PBEsol run on SnMn3 in P63/mmc, ferromagnetic (0001) planes stacked antiferromagnetically finished: atomic volume = 13.3 Å3/atom
LDA run on Au9HgSn2 in C2, +2% biaxial strain in the (001) plane finished: N(E) within ~0.4 eV of EF = 0.296 states/eV per atom
PBE run on Au2InSb3 in P3m1 (remark: doubtful) finished: atomic volume = 31.9 Å3/atom
LDA run on IrPt in Cmmm finished: N(E) within ~0.2 eV of EF = 1.226 states/eV per atom, ⟨vF⟩ = 5.555 10⁵ m/s
CHGNet 0.3.0 (machine-learned potential) run on ZnCdSe2 in P3m1, under +4.5% shear between [1-100] and [0001] finished: energy difference ΔE with respect to the unstrained lattice = 0.351 meV/atom, shear stress τ = 0.173 GPa
PBE+U run on Al4CuEu in Cmcm finished: net spin moment = 0.00 Bohr magnetons per atom
PBE run on CuAgBr2 in P3m1, (0001) biaxial strain, ε∥ = +1.5%, ε⊥ = 0 finished: mean NN distance = 2.556 Å, minimum first-shell distance around Cu = 2.480 Å, longest Cu bond length in the first coordination shell = 2.554 Å
HSE06@PBE run on NbLaO4 in Cmmm, with the lattice vectors of YNbO4 finished: computed direct band gap = 4.506 eV [experiment: unstrained NbLaO4 (monoclinic fergusonite, C2/c): band gap 4.35 eV (powder, UV-vis diffuse reflectance)]
PET-OMat-S (machine-learned potential) run on Sc2PBr2Cl in Pmmm, biaxially strained by -1% in the (010) plane finished: atomic volume = 24.4 Å3/atom
RPBE run on Nb5HfN6 in C2/m, [100] axis strained uniaxially by -3.6% finished: computed band gap = 0.00 eV
LDA run on NbInO4 in P-4m2, at 4 gigapascals (remark: doubtful) finished: effective mass of electrons = 0.67 m₀
HSE06 run on Ti2CaSrO6 in P4/mmm finished: computed direct band gap = 3.395 eV
WC run on InGaLa2O6 in R-3 finished: hole conductivity effective mass (directional harmonic mean) = 1.569 m₀
SCAN run on Y2Re4SiGeC2 in Amm2 finished: N(E) within ~0.2 eV of EF = 0.471 states/eV per atom
PBEsol run on CuPt-ordered GaInSb2 in R3m finished: atomic volume = 31.6 Å3/atom
rev-vdW-DF2 run on hcp Pd in P63/mmc, +4.5% shear strain between [1-100] and [0001] finished: N(E) within ~0.2 eV of EF = 2.361 states/eV per atom, ⟨vF⟩ = 2.247 10⁵ m/s, energy difference ΔE with respect to the unstrained lattice = 2.783 meV/atom, shear stress τ = 1.288 GPa